Computed values

Ba2Cu3As2O2 [I4/mmm, tetragonal]
functional: GGA-PBEsol
atomic volume: 17.7 Å^3/atom

WMoS4 [P-6m2, hexagonal], +2% biaxial strain in the (0001) plane, other dimensions held
functional: PBE+D3(BJ)
strain energy per atom: 11.71 meV per atom
average in-plane normal stress (+ tensile, − compressive): 5.468 GPa

TiTa2NbCo8 [P3m1, trigonal]
functional: GGA-PBEsol
N(E) within ~0.4 eV of EF: 1.397 states/eV per atom
DOS spin polarization near EF: -7.63 %
largest single-site spin moment (m_max): 0.610 μ_B

TiNbC [P3m1, trigonal]
functional: GGA-PBE
atomic volume: 13.6 Å^3/atom

Sr3NbRu2O9 [Cmmm, orthorhombic], +2% biaxial strain in the (001) plane
functional: GGA-PBE
net spin moment: 0.16 μB/atom

smithsonite (ZnCO3) [R-3c, rhombohedral]
functional: GGA-PBE
remark: without LO-TO splitting
highest-frequency Γ mode without LO–TO splitting: 1370 cm^-1
observed: highest zone-centre phonon 1408 cm⁻¹ (powder, Raman)

Ge4Se3Te [Pm, monoclinic]
functional: HSE06@PBE
calculated minimum direct band gap: 1.005 eV

SnSiGe2O8 [P-1, triclinic], +0.5% biaxial strain in the (001) plane
functional: GGA-PBE
direction-averaged hole mass mh (harmonic mean): 1.417 m_e
strain energy per atom: 0.484 meV per atom
average in-plane normal stress (+ tensile, − compressive): 1.815 GPa

wurtzite ZnS [P63mc, hexagonal], -3% uniaxial strain along [11-20]
functional: SevenNet-0+D3(BJ) (machine-learned potential)
atomic volume: 19.3 Å^3/atom
observed: unstrained ZnS (P63mc): volume 19.81 Å³/atom (diffraction)

fluorite-type PtAl2, +2% biaxial strain in the (001) plane
functional: GGA-PBEsol
atomic volume: 17.5 Å^3/atom
observed: unstrained PtAl2 (Fm-3m): volume 17.20 Å³/atom (diffraction)

YSc2Al3N6 [P3m1, trigonal]
functional: PET-OMAD-S (machine-learned potential)
E_form: -1.56 eV per atom

CrNbCN [R3m, rhombohedral]
functional: PET-OMat-S (machine-learned potential)
bulk modulus K: 256 GPa

LiInTe2 [P3m1, trigonal]
functional: GGA-PBEsol
remark: doubtful
elastic modulus C44: 6.30 GPa
Voigt-Reuss-Hill Poisson ratio ν_VRH: 0.344
polycrystalline longitudinal sound velocity: 2.701 km s⁻¹
transverse sound velocity vt of the polycrystalline aggregate: 1.316 km s⁻¹
Debye temperature (elastic): 138.7 K

Ti3IrSi4 [Pm]
functional: r2SCAN+D3(BJ)-ATM
N(E) within ~0.2 eV of EF: 0.483 states/eV per atom

In6P5As [Cm, monoclinic]
functional: GGA-PBE
average distance from the In site to its 4 nearest neighbors: 2.680 Å

HfZrGe2O8 [P2, monoclinic]
functional: LDA
me*: 0.64 m_e

LiVS2 [C2/m]
functional: GGA-PBE
remark: doubtful: it includes the strain energy of another functional's geometry
E_form: -1.20 eV per atom

NbW2MoS8 [P3m1, trigonal]
functional: GFN1-xTB (tight binding)
lowest Γ-point phonon frequency excluding acoustic modes (imaginary reported as negative): 10.62 cm^-1

Al4SnO8 [C2/m], +1.5% biaxial strain in the (001) plane
functional: GGA-PBEsol
me*: 0.39 m_e

SnGeSe4, 2D slab
functional: GGA-PBE
remark: doubtful: the gap is so narrow that the bands may be inverted
direction-averaged hole mass mh (harmonic mean): 0.365 m_e

Pb2Sn4Se3Te3 [P2/m, monoclinic], -1.2% biaxial strain in the (001) plane
functional: PET-MAD-S 1.6 (machine-learned potential)
strain energy per atom: 1.489 meV per atom
average in-plane normal stress (+ tensile, − compressive): -0.652 GPa

Pb2CoZnO4 [P4/mmm, tetragonal]
functional: GGA-PBEsol
lattice constant a: 3.857 Å
unit cell dimension c: 7.914 Å
ρ_calc: 8.501 g/cc
mean nearest-neighbour distance: 2.030 Å

tetradymite-type Sb2SeTe2 [R-3m, rhombohedral]
functional: PBE+D3(BJ)
lattice constant a: 4.188 Å
unit cell dimension c: 29.31 Å
ρ_calc: 6.465 g/cc
mean nearest-neighbour distance: 2.987 Å
d_min(Sb–first shell): 2.985 Å
longest Sb bond length in the first coordination shell: 2.994 Å
observed: a = 4.188, c = 29.937 Å (302 K, diffraction)

K4CdP2 [R-3m, rhombohedral]
functional: HSE06@PBE
calculated VBM–CBM gap: 1.46 eV